DFT results

1. CdSnZnO3 in Pmm2: revTPSS calculated direct gap Eg,dir 0.789 eV
2. tetragonal Sn5Pb3O8 in P4mm: rVV10 E_f -1.36 eV atom⁻¹
3. Cu2O in Pn-3m: DFT (PBEsol) (remark: without LO-TO splitting) ω_max(Γ) 654 cm^-1; vs measured: highest zone-centre phonon 605 cm⁻¹ (cuprite, single crystal, infrared reflectance with Kramers-Kronig transformation)
4. orthorhombic ScNbO4 (scandium niobate) in Cmmm, +1.2% shear strain between [100] and [001]: r2SCAN meta-GGA directional harmonic mean hole mass ⟨1/mh*⟩⁻¹ 2.050 mₑ, total energy per atom referenced to zero strain 0.704 meV atom⁻¹, σ_shear 1.571 GPa